First-principles data

formula & space group & system & measured & theory & remark & result \\
\hline
zirconium cadmium tin carbide (Zr4CdSnC2) & P-6m2 & - & - & DFT (PBE) & - & DOS within ~0.2 eV of E_F 0.472 states/eV per atom \\
PbSi3C2Ge2 & Cmm2 & - & - & AM05 & - & DOS within ~0.2 eV of E_F 0.266 states/eV per atom \\
ScCu2 intermetallic & P6/mmm & under 3 GPa & - & revTPSS & - & DOS within ~0.2 eV of E_F 0.718 states/eV per atom; mean magnitude of the group velocity on the Fermi surface 4.544 10⁵ m/s \\
VSiCSn & P3m1 & - & - & DFT (PBEsol) & - & DOS within ~0.2 eV of E_F 0.577 states/eV per atom; mean magnitude of the group velocity on the Fermi surface 2.366 10⁵ m/s; electron spin polarization in an energy window around E_F 35.49 %; maximum site-projected spin moment 2.171 μB \\
titanium tantalum niobium nitride (TiTaNb2N4) & P4/mmm & - & - & PW91 & - & DOS within ~0.2 eV of E_F 0.451 states/eV per atom \\
rocksalt titanium mononitride & - & biaxially strained by +1% in the (001) plane & - & DFT (PBE) & - & DOS within ~0.2 eV of E_F 0.436 states/eV per atom; mean magnitude of the group velocity on the Fermi surface 6.875 10⁵ m/s; E(ε) − E(0) 3.332 meV/atom; ⟨σ_∥⟩ (tension positive) 6.273 GPa \\
antifluorite Mg2Sn & Fm-3m & on the lattice of Mg2Pb & - & DFT (PBE) & doubtful & DOS within ~0.2 eV of E_F 0.091 states/eV per atom \\
indium sodium oxide (InNaO) & P4/mmm & - & - & WC & - & DOS within ~0.2 eV of E_F 0.222 states/eV per atom; mean magnitude of the group velocity on the Fermi surface 5.525 10⁵ m/s \\
Mg3O2Se & P-3m1 & in the Mg3O2S lattice & - & DFT (PBE) & - & DOS within ~0.2 eV of E_F 0.064 states/eV per atom \\
hafnium tin telluride (HfSnTe4) & P3m1 & - & - & DFT (r2SCAN) & - & DOS within ~0.2 eV of E_F 0.271 states/eV per atom \\
CrTiCN & P4/mmm & uniaxial [100] strain of -1% & - & DFT (PBEsol) & not the ground state & DOS within ~0.2 eV of E_F 0.639 states/eV per atom; mean magnitude of the group velocity on the Fermi surface 3.330 10⁵ m/s; electron spin polarization in an energy window around E_F 46.65 %; maximum site-projected spin moment 1.592 μB \\
lutetium nickel borocarbide & I4/mmm & uniaxial [110] strain of +1.5% & - & DFT-LDA & - & DOS within ~0.2 eV of E_F 0.482 states/eV per atom \\
HfNb4C2N3 & R3m & biaxially strained by +0.8% in the (0001) plane & - & r2SCAN+rVV10 & - & DOS within ~0.2 eV of E_F 0.334 states/eV per atom \\
tetrairon nitride & P-43m & - & Fe4N (γ' antiperovskite, Pm-3m): ordered moment = 2.98 μB (for Fe, corner site Fe I) & DFT-LDA & - & DOS within ~0.2 eV of E_F 1.252 states/eV per atom; electron spin polarization in an energy window around E_F -48.60 %; maximum site-projected spin moment 1.908 μB \\
TaTiIr4 intermetallic & F-43m & - & - & DFT (PBE) & - & DOS within ~0.2 eV of E_F 1.342 states/eV per atom \\
In4N3Sb & P3m1 & at 2 GPa & - & LAK & - & DOS within ~0.2 eV of E_F 0.197 states/eV per atom \\
PtPdNi2Si4 & Pm & +2% biaxial strain in the (010) plane, other dimensions held & - & LAK & - & DOS within ~0.2 eV of E_F 0.316 states/eV per atom \\
Nd2CuO4 & I4/mmm & - & ordered moment = 1.3 μB (for Nd, 0.4 K, neutron diffraction) & DFT (r2SCAN) & - & DOS within ~0.2 eV of E_F 1.246 states/eV per atom; electron spin polarization in an energy window around E_F 93.50 %; maximum site-projected spin moment 2.824 μB \\
GeTiCSn & Pmm2 & - & - & DFT (PBEsol) & - & DOS within ~0.2 eV of E_F 0.627 states/eV per atom; mean magnitude of the group velocity on the Fermi surface 3.778 10⁵ m/s \\
indium(I) oxide & Pn-3m & - & - & DFT (PBE) & - & DOS within ~0.2 eV of E_F 0.552 states/eV per atom; C11 56.58 GPa; C12 35.73 GPa; C44 -10.45 GPa \\
HfTiSe2Te2 & - & sheet, +2.4% uniaxial strain in its plane, at right angles to a shortest lattice vector & - & DFT (PBEsol) & - & DOS within ~0.2 eV of E_F 0.271 states/eV per atom \\
Ta2VW3 intermetallic & Cmmm & - & - & DFT-LDA & - & DOS within ~0.2 eV of E_F 0.733 states/eV per atom \\
tantalum zirconium niobium silicide (TaZr2NbSi4) & Pmmm & - & - & DFT (PBEsol) & - & DOS within ~0.2 eV of E_F 0.483 states/eV per atom \\
manganese aluminum boride (MnAl2B6) & R-3m & - & - & DFT (PBEsol) & - & DOS within ~0.2 eV of E_F 0.344 states/eV per atom; electron spin polarization in an energy window around E_F 81.64 %; maximum site-projected spin moment 0.877 μB \\